DFT results

CuZn32Se32(01-12) slab (#160); PET-MAD; adsorption energy of whole CH4 by a learned potential, which relaxed the structures: -0.29 eV
KNaSr4Si4P2N12 (#4); PBEsol; volume: 13.6 Å³/atom
InGa3(BO3)4 (#148); r2SCAN+rVV10; shear modulus: 106 GPa; Young's modulus: 271 GPa
ZrMnZn4 (F-43m); r2SCAN; volume: 15.1 Å³/atom
TaNb2C2 (#166); r2SCAN; theoretical band gap: 0.00 eV
Ga2S3 (#44); r2SCAN+rVV10; volume: 30.1 Å³/atom; vs lab value: Ga2S3 (Cc): volume = 21.34 Å³/atom (294 K, diffraction)
La6Zr21C26 (#225); r2SCAN; formation energy: -0.66 eV/atom
K2Sr14Ge3Te9 (#3); r2SCAN+rVV10; net magnetic moment: 0.00 μB/atom
Ca4Bi9CdSbO30 (#149); HSE06; theoretical band gap with spin-orbit coupling: 2.41 eV
CaYCuAs2 (#186); r2SCAN; bulk modulus: 73 GPa
CaCdSe2(10-17) slab (#166); r2SCAN+rVV10; surface energy: 0.63 J/m2
Na2SrTeI2(001) slab (#129); r2SCAN+rVV10; semilocal electron affinity: 2.53 eV; semilocal ionisation energy: 4.70 eV
LaAg5 (#191); LDA; net magnetic moment: 0.00 μB/atom
CdGaON (Pca21); r2SCAN; net magnetic moment: 0.00 μB/atom
Al (I-43m); r2SCAN; bulk modulus: 85 GPa; vs lab value: Al (Fm-3m): bulk modulus = 72 GPa (298 K)
Na6(BO4)(BO3) (#2); HSE06; formation energy: -1.84 eV/atom
PtSnTe(010) slab (#29), slab: large; RPBE; adsorption energy of O by RPBE: 1.47 eV; adsorption energy of CO by RPBE: -0.63 eV; adsorption energy of O less that of CO by RPBE: 2.11 eV
KW2O5 (#62); r2SCAN; theoretical band gap: 0.00 eV
anatase (TiO2), start: r²SCAN; GW (G0W0 from r2SCAN); theoretical band gap: 3.73 eV; vs lab value: band gap = 3.2 eV (anatase, bulk)
Ca6Zr7Tc(BO3)14 (#1); r2SCAN; density: 3.82 g/cm³; energy above competing phases: 67 meV/atom; cohesive energy: 6.82 eV/atom
KGaSe2 (#15); HSE06; theoretical band gap: 2.88 eV
MgUHf22O24N16 (#1); the Bethe-Salpeter equation (on r2SCAN's bands); binding energy of the lowest singlet exciton by the Bethe-Salpeter equation: 0.536 eV; height of the lowest singlet exciton above the lowest triplet: 664.2 meV
Mo7N13 (#160); r2SCAN+rVV10; density: 7.50 g/cm³; energy above competing phases: 34 meV/atom; cohesive energy: 5.70 eV/atom; states at Fermi level: 0.05 per eV per atom
Mg4Te2SeS (#121); r2SCAN+rVV10; shear modulus: 16 GPa; Young's modulus: 42 GPa
ThTaN3(001) slab (#62); r2SCAN; surface energy: 1.52 J/m2
MgF2 (#62); r2SCAN+rVV10; density: 3.08 g/cm³; energy above competing phases: 97 meV/atom; cohesive energy: 4.97 eV/atom; vs lab value: MgF2 (P42/mnm): cohesive energy = 4.91 eV per atom (heats of formation); MgF2 (sellaite, P42/mnm): density = 3.15 g/cm³ (specific gravity)
Ca7Ga16SiSe16S16 (#3); r2SCANh; theoretical band gap: 2.69 eV
YbNiGe (#62); r2SCAN; formation energy: -0.70 eV/atom
Y2Zn3 (Cmcm); r2SCAN (remark: the magnetic order is undecided); net magnetic moment: 0.08 μB/atom
Ta3Au2C2 (#194); r2SCAN; formation energy: -0.44 eV/atom
MgZnS2 (Pna21); HSE06; formation energy: -1.27 eV/atom
CaZr(PO4)2 (I-4m2); r2SCAN; theoretical band gap: 4.50 eV